We ran SevenNet-0 (machine-learned potential) on tetragonal Pb3HfTi2O9 (P4mm) (remark: doubtful: it relaxed to a cell whose proportions differ from the given one's by over 8%; without LO-TO splitting) and found that its top optical phonon is 852 cm⁻¹. When orthorhombic KNaSbNbO6 (Pmmm) is calculated with SevenNet-l3i5 (machine-learned potential) (remark: without LO-TO splitting), the top optical phonon is 830 cm⁻¹. We ran DFT-PBEsol on rhombohedral zinc germanium dinitride (R3m) (+2% [0001] uniaxial strain, lateral dimensions fixed) (remark: without LO-TO splitting) and found that its top optical phonon is 748 cm⁻¹. When unstrained ZnGeN2 (Pna21) is measured, the highest zone-centre phonon is 785.9 cm⁻¹ (single crystal, polarized micro-Raman). We ran PET-OMat-S (machine-learned potential) on monoclinic SnSi9 (Cm) (remark: without LO-TO splitting) and found that its top optical phonon is 494 cm⁻¹. When trigonal SbAlPAs (P3m1) is calculated with DFT-PBEsol (remark: without LO-TO splitting), the top optical phonon is 473 cm⁻¹. When rhombohedral SrCaF4 (R-3m) ((0001) in-plane biaxial strain of +1.5%) is calculated with DFT-PBE (remark: without LO-TO splitting), the top optical phonon is 321 cm⁻¹. We ran DFT-PBEsol on a sheet of H2MnO2 (+2% biaxial strain in its plane) (remark: without LO-TO splitting) and found that its top optical phonon is 3734 cm⁻¹. We ran DFT-PBE on a two-dimensional (2D) nanosheet of molybdenum(IV) selenide (uniaxial strain εxx = -0.5%, x ∥ shortest lattice vector) (remark: without LO-TO splitting) and found that its top optical phonon is 345 cm⁻¹. When tetragonal copper monoxide (P4_2/mmc) is calculated with DFT (LDA) (remark: without LO-TO splitting), the top optical phonon is 577 cm⁻¹. As measured, CuO (monoclinic tenorite, C2/c) has a highest zone-centre phonon of 633.5 cm⁻¹ (powder, in situ Raman). We ran DFT-PBE on rhombohedral germanium(II) telluride (remark: without LO-TO splitting) and found that its top optical phonon is 138 cm⁻¹. Experimentally, it has a highest zone-centre phonon of 140 cm⁻¹ (rhombohedral, A1 mode, Raman). When FeAsI (Pmn21) is calculated with DFT-PBE (remark: without LO-TO splitting), the top optical phonon is 270 cm⁻¹. When hexagonal TiCu (P-6m2) ((0001) in-plane biaxial strain of -1.6%) is calculated with MACE-MPA-0 (machine-learned potential) (remark: without LO-TO splitting), the top optical phonon is 228 cm⁻¹. When orthorhombic InLiMn2O4 (Pmm2) is calculated with SevenNet-0 (machine-learned potential) (remark: without LO-TO splitting), the top optical phonon is 483 cm⁻¹. We ran GFN1-xTB (tight binding) on wurtzite AlAs (P63mc) (on the lattice of GaAs) (remark: without LO-TO splitting) and found that its top optical phonon is 294 cm⁻¹. As measured, unstrained AlAs (zinc blende, F-43m) has a highest zone-centre phonon of 363 cm⁻¹ (Raman). We ran DFT-PBEsol on trigonal InGaPAs (P3m1) (remark: without LO-TO splitting) and found that its top optical phonon is 317 cm⁻¹. We ran rev-vdW-DF2 on rhombohedral InScAsCl (R3m) (remark: without LO-TO splitting) and found that its top optical phonon is 362 cm⁻¹. When In3Al2BN6 (P31m) (+0.5% uniaxial strain along [0001]) is calculated with DFT-PBE (remark: without LO-TO splitting), the top optical phonon is 880 cm⁻¹. We ran DFT-PBE on monoclinic AsGa2AlN4 (Pm) (remark: without LO-TO splitting) and found that its top optical phonon is 793 cm⁻¹. When a sheet of SnSSe is calculated with PET-OMat-S (machine-learned potential) (remark: without LO-TO splitting), the top optical phonon is 316 cm⁻¹. When monoclinic Al6P2As3Sb (Cm) (+1.6% [001] uniaxial strain, lateral dimensions fixed) is calculated with DFT-PBE (remark: without LO-TO splitting), the top optical phonon is 383 cm⁻¹. When cubic Rb2LuAgI6 (Fm-3m) is calculated with PET-OMAD-S+D3(BJ) (machine-learned potential) (remark: without LO-TO splitting), the top optical phonon is 147 cm⁻¹. We ran DFT-PBE on orthorhombic ScCuOSe (Pmm2) (keeping the ScCuOTe lattice) (remark: without LO-TO splitting) and found that its top optical phonon is 318 cm⁻¹. When orthorhombic Rb2NiTe2 (Immm) is calculated with AM05 (remark: without LO-TO splitting), the top optical phonon is 256 cm⁻¹. When Ba2ZnTeO6 (Fm-3m) (+1% biaxial strain in the (001) plane) is calculated with PET-OMAD-S (machine-learned potential) (remark: without LO-TO splitting), the top optical phonon is 656 cm⁻¹. We ran DFT-PBE on tetragonal In2AlAs2Sb (I-4m2) (remark: without LO-TO splitting) and found that its top optical phonon is 316 cm⁻¹. We ran SevenNet-l3i5+D3(BJ) (machine-learned potential) on a sheet of BiSbSTe2 (remark: without LO-TO splitting) and found that its top optical phonon is 246 cm⁻¹. We ran PET-OMat-S (machine-learned potential) on cubic RuPb2TaO6 (Fm-3m) (remark: without LO-TO splitting) and found that its top optical phonon is 767 cm⁻¹. When orthorhombic MnCrF4 (Cmmm) is calculated with PET-OMat-S (machine-learned potential) (remark: without LO-TO splitting), the top optical phonon is 477 cm⁻¹. When rhombohedral Na2SbNO6 (R32) is calculated with PET-OMat-S+D3(BJ) (machine-learned potential) (remark: without LO-TO splitting), the top optical phonon is 1331 cm⁻¹. When monoclinic Ga4AlAsPSb3 (Cm) is calculated with PET-MAD-S 1.6+D3(BJ) (machine-learned potential) (remark: without LO-TO splitting), the top optical phonon is 345 cm⁻¹. We ran MACE-MPA-0+D3(BJ) (machine-learned potential) on trigonal In4TeSe2S (P3m1) (remark: without LO-TO splitting) and found that its top optical phonon is 251 cm⁻¹. When orthorhombic Sc2InN3 (Immm) is calculated with PET-OMat-S (machine-learned potential) (remark: without LO-TO splitting), the top optical phonon is 533 cm⁻¹.